Calculated properties

Formula; Symmetry; System; Method; Remark; Result; observed
WMoSe2S2; P-6m2; -; HSE06; -; calculated electronic band gap 1.2 eV; WMoSe2S2 (alloy, P63/mmc): optical gap = 1.74 eV (nanostructure, UV-Vis absorbance)
MgGaAlO4; Imma; (001) surface; r2SCAN; -; valence band maximum below the vacuum level 8.1 eV; -
Fe3Ga4; C2/m; (11-1) surface; r2SCAN; -; E_surf 1.4 J/m^2; -
ScSiS3; R-3; -; r2SCAN; -; mean atomic volume 22 A^3/atom; -
Hf3N4; C2/m; -; HSE06; -; calculated electronic band gap 1.9 eV; Hf3N4 (I-43d): band gap = 1.8 eV (at an unstated temperature, by x-ray absorption and emission)
Hf19C11P5S4; P3m1; compare: mixture; BEEF-vdW against the same mixture relaxed again; -; formation energy from competing phases (BEEF-vdW) 45 meV/atom; -
YMnGe; Pnma; -; r2SCAN; -; formation energy -0.7 eV/atom; -
Cu5Au3Te; Cmcm; -; r2SCAN; -; mean atomic volume 16 A^3/atom; -
Dy2Pd2O7; Fd-3m; -; r2SCAN; 4f moments left out; magnetic moment 0.0 μ_B/atom; -
Ni2Pt7; P-31m; -; r2SCAN; -; formation energy -0.1 eV/atom; -
YPt5Sb; R-3; -; r2SCAN; -; calculated electronic band gap 0.0 eV; -
ordered CaHf0.5Zr0.5O3; P21/c; neutral vacancy on the oxygen sublattice, O-rich chemical potentials; r2SCAN; -; formation energy E_f 7.2 eV; -
Cs2LiAlTe2Br2; P2/c; -; r²SCAN+rVV10; -; magnetic moment 0.0 μ_B/atom; -
KMgB3O6; C2221; -; r2SCAN; -; mean atomic volume 15 A^3/atom; -
Ho3Er3Ta4B20; P6/mmm; -; LDA; -; "crystal density 10.66 g cm⁻³; energy relative to competing phases 2 meV/atom; electronic DOS g(EF) 0.15 per eV per atom"; -
Nb3W2Si3C; P4/mmm; (001) surface; r²SCAN+rVV10; -; E_surf 1.9 J/m^2; -
Na4Rh2As4H; P4/mnc; -; r²SCAN+rVV10; -; "crystal density 5.35 g cm⁻³; energy relative to competing phases 65 meV/atom; cohesive energy 3.28 eV/atom; electronic DOS g(EF) 0.27 per eV per atom"; -
Ni4ZnGa6Ge2; R-3m; (0001) surface, no spin; r2SCAN; -; E_surf 1.0 J/m^2; -
wurtzite ZnTe; P63mc; -; r²SCAN+rVV10; -; bulk modulus B 52 GPa; ZnTe (F-43m): bulk modulus = 51 GPa
V3C2; R-3c; -; PBEsol; -; bulk modulus B 278 GPa; -
Zr4SnB2N2; P-6m2; (0001) surface; PBEsol; -; E_vac − EF 4.8 eV; -
BaCaSi; P4/nmm; -; optB86b-vdW; -; "crystal density 3.49 g cm⁻³; energy relative to competing phases -28 meV/atom; electronic DOS g(EF) 0.03 per eV per atom"; -
Ca3Hf5C5O3; R3m; -; r2SCAN; -; formation energy -1.7 eV/atom; -
Cu2AuTaTe4; P-42m; -; r²SCAN+rVV10; -; magnetic moment 0.0 μ_B/atom; -